[GFN1-xTB (tight binding)] h-BN (P63/mmc), +2.4% shear strain between [11-20] and [0001] (remark: doubtful: differences from other cells or methods may come from unequal k-meshes, smearings or other settings; without LO-TO splitting): highest zone-center phonon frequency = 1255 cm⁻¹ [experiment: unstrained BN (hexagonal, AA' stacking, P63/mmc): highest zone-centre phonon = 1367 cm⁻¹ (infrared spectroscopy)]
[PBEsol] Te1 Zr1 (Fm-3m, #225) (remark: without LO-TO splitting): highest zone-center phonon frequency = 164 cm⁻¹
[HSE06] Al1 Nb1 Pd1 (P63/mmc, #194) (remark: without LO-TO splitting): highest zone-center phonon frequency = 311 cm⁻¹
[GFN1-xTB (tight binding)] 3R-MoS2, strained +1.2% in shear between [1-100] and [0001] (remark: doubtful: it relaxed to a cell whose proportions differ from the given one's by over 8%; without LO-TO splitting): highest zone-center phonon frequency = 403 cm⁻¹ [experiment: unstrained MoS2 (P63/mmc): highest zone-centre phonon = 470 cm⁻¹ (300 K, infrared reflectivity)]
[SevenNet-0 (machine-learned potential)] Pb3 S2 Se3 Sn2 (R3m, #160), biaxial ε∥ = -1.5%, (11-20) plane (remark: without LO-TO splitting): highest zone-center phonon frequency = 200 cm⁻¹
[rev-vdW-DF2] SrPb2Te3 (P-3m1) (remark: without LO-TO splitting): highest zone-center phonon frequency = 135 cm⁻¹
[PBEsol] Ag2 Au2 Mg2 Sc1 Zr1 (P-4m2, #115) (remark: without LO-TO splitting): highest zone-center phonon frequency = 263 cm⁻¹
[r2SCAN+D3(BJ)] Sb2 Se2 Te1 (R3m, #160), uniaxial strain ∥ [1-100]: +2.4%, transverse dimensions constant (remark: without LO-TO splitting): highest zone-center phonon frequency = 191 cm⁻¹
[MACE-MPA-0 (machine-learned potential)] Cd1 Pd1 Sc1 Zn1 (F-43m, #216) (remark: without LO-TO splitting): highest zone-center phonon frequency = 192 cm⁻¹
[PBEsol] Co1 Ni4 Pd1 (P3m1, #156), under uniaxial strain of +1.2% in the [11-20] direction (remark: without LO-TO splitting): highest zone-center phonon frequency = 299 cm⁻¹
[PET-MAD-S 1.6 (machine-learned potential)] Cd4 S5 Te2 Zn3 (R3m, #160), at p = 4.5 GPa (remark: without LO-TO splitting): highest zone-center phonon frequency = 345 cm⁻¹
[PBEsol] Cd2 S1 Se3 Te1 Zn3 (Cm, #8) (remark: without LO-TO splitting): highest zone-center phonon frequency = 294 cm⁻¹
[r²SCAN] InAl6N7 (R3m) (remark: without LO-TO splitting): highest zone-center phonon frequency = 886 cm⁻¹
[HSE06] CuSn (P21/m) (remark: without LO-TO splitting): highest zone-center phonon frequency = 194 cm⁻¹
[Stillinger-Weber (force field)] Cd3 Te7 Zn4 (R3m, #160) (remark: without LO-TO splitting): highest zone-center phonon frequency = 269 cm⁻¹
[r²SCAN] Ca2TeCl2 (P-3m1) (remark: without LO-TO splitting): highest zone-center phonon frequency = 232 cm⁻¹
[HSE06] B8 AlP, at p = 2 GPa (remark: without LO-TO splitting): highest zone-center phonon frequency = 471 cm⁻¹
[PET-OMat-S (machine-learned potential)] Cd2 Hg2 Se5 Zn1 (R3m, #160), under biaxial strain of +2.4% in the (10-10) plane, other dimensions fixed (remark: without LO-TO splitting): highest zone-center phonon frequency = 189 cm⁻¹
[PET-OMat-S (machine-learned potential)] Ca1 Mn3 O6 (R3, #146) (remark: without LO-TO splitting): highest zone-center phonon frequency = 598 cm⁻¹
[r²SCAN] CaRu2P2 (I4/mmm) (remark: without LO-TO splitting): highest zone-center phonon frequency = 381 cm⁻¹
[r²SCAN] S1 Se2 Sn4 Te1 (Cmmm, #65), cell parameters taken from Pb4Se2STe (remark: without LO-TO splitting): highest zone-center phonon frequency = 140 cm⁻¹
[PBEsol] Cu1 Gd1 Ge2 Mn1 (I-4m2, #119), biaxial ε∥ = -1.2%, (100) plane (remark: without LO-TO splitting): highest zone-center phonon frequency = 277 cm⁻¹
[spline MEAM (force field)] open-framework Si (Si24), strained +3.38% in shear between [010] and [001] (remark: without LO-TO splitting): highest zone-center phonon frequency = 614 cm⁻¹ [experiment: unstrained Si (diamond cubic, Fd-3m): highest zone-centre phonon = 520 cm⁻¹ (single crystal, micro-Raman)]
[MACE-MPA-0 (machine-learned potential)] O4 Sb1 Y1 (P21/c, #14) (remark: without LO-TO splitting): highest zone-center phonon frequency = 722 cm⁻¹